Mg3BN3 [P63/mmc] (+1.5% uniaxial strain along [1-100]) was studied in r²SCAN, where its cell parameter a equals 3.569 Å, its unit cell dimension c equals 15.97 Å, its theoretical density equals 2.397 g/cm^3, its mean nearest-neighbor separation equals 1.739 Å, its smallest first-neighbour distance of nitrogen equals 1.340 Å and its maximum distance from N to its first-shell neighbors equals 2.052 Å. In experiments on Mg3BN3 (hexagonal, Mg3BN3(I), low-pressure phase, P63/mmc), the density is 2.39 g/cm³. In experiments on unstrained Mg3BN3 (P63/mmc), a = 3.545, c = 16.035 Å (diffraction).

LaBr2 [R3m] (-1.2% biaxial strain in the (0001) plane) was studied in r2SCAN+D3(BJ), where its cell parameter a equals 4.060 Å, its unit cell dimension c equals 20.95 Å, its theoretical density equals 4.975 g/cm^3, its mean nearest-neighbor separation equals 3.037 Å, its smallest first-neighbour distance of bromine equals 3.037 Å and its maximum distance from Br to its first-shell neighbors equals 3.037 Å.

ordered WSi₀.₇₅Ge₁.₂₅ [#44] was studied in r²SCAN, where its cell parameter a equals 4.643 Å, its b-axis lattice constant equals 9.287 Å, its unit cell dimension c equals 8.036 Å, its theoretical density equals 11.34 g/cm^3, its mean nearest-neighbor separation equals 2.624 Å and its smallest first-neighbour distance of germanium equals 2.604 Å.

Within r²SCAN, Pt [Fm-3m] (+1% uniaxial strain along [111]) is found to have a cell parameter a of 3.943 Å, a theoretical density of 21.14 g/cm^3, a mean nearest-neighbor separation of 2.775 Å, a smallest first-neighbour distance of platinum of 2.775 Å, a maximum distance from Pt to its first-shell neighbors of 2.801 Å and an average strain perpendicular to the loading direction of -0.383 %. When unstrained Pt (cubic, Fm-3m) is measured, the density is 21.4 g/cm³. When unstrained Pt (fcc, Fm-3m) is measured, a = 3.92 Å.

ordered Mg₀.₂₅Zn₀.₇₅O [#38] was studied in r²SCAN, where its cell parameter a equals 3.259 Å, its b-axis lattice constant equals 7.785 Å, its unit cell dimension c equals 7.776 Å, its theoretical density equals 4.788 g/cm^3 and its mean nearest-neighbor separation equals 1.941 Å.

BaZrPt [#129] was studied in r²SCAN, where its cell parameter a equals 4.820 Å, its unit cell dimension c equals 7.444 Å, its theoretical density equals 8.135 g/cm^3 and its mean nearest-neighbor separation equals 2.942 Å.

Within r²SCAN, In4As2PSb [I-4] (-1% biaxial strain in the (001) plane) is found to have a cell parameter a of 6.109 Å, a unit cell dimension c of 12.46 Å, a theoretical density of 5.443 g/cm^3, a mean nearest-neighbor separation of 2.623 Å, a smallest first-neighbour distance of indium of 2.581 Å and a maximum distance from In to its first-shell neighbors of 2.784 Å.

SiH3I [Pmn21] (at 1.5 GPa) was studied in HSE06+D3, where its cell parameter a equals 6.840 Å, its b-axis lattice constant equals 5.928 Å, its unit cell dimension c equals 4.310 Å, its theoretical density equals 3.003 g/cm^3, its mean nearest-neighbor separation equals 1.667 Å and its smallest first-neighbour distance of hydrogen equals 1.475 Å.

ordered In₀.₄Ga₀.₆N [#119] (at 2 GPa) was studied in r²SCAN, where its cell parameter a equals 3.295 Å, its unit cell dimension c equals 23.58 Å, its theoretical density equals 6.602 g/cm^3, its mean nearest-neighbor separation equals 2.010 Å and its mean bond length between the Ga site and its 4 nearest neighbours equals 1.963 Å.

Ta₂MoSe₄Te₂ [#156] (-1.2% [112̄0] uniaxial strain) was studied in rVV10, where its cell parameter a equals 3.522 Å, its unit cell dimension c equals 20.72 Å, its theoretical density equals 7.739 g/cm^3, its mean nearest-neighbor separation equals 2.672 Å, its smallest first-neighbour distance of tantalum equals 2.633 Å and its maximum distance from Ta to its first-shell neighbors equals 2.646 Å.

Within r²SCAN, CdSiN₂ [#122] (at 5 GPa) is found to have a cell parameter a of 4.769 Å, a unit cell dimension c of 8.072 Å, a theoretical density of 6.096 g/cm^3, a mean nearest-neighbor separation of 1.866 Å, a smallest first-neighbour distance of nitrogen of 1.735 Å and a maximum distance from N to its first-shell neighbors of 1.735 Å.

Within PBEsol, BaMnGe [#129] is found to have a cell parameter a of 4.005 Å, a unit cell dimension c of 10.13 Å, a theoretical density of 5.415 g/cm^3, a mean nearest-neighbor separation of 2.709 Å, a smallest first-neighbour distance of barium of 3.287 Å and a maximum distance from Ba to its first-shell neighbors of 3.287 Å. Measurements on it find a = 4.521, c = 7.906 Å (diffraction).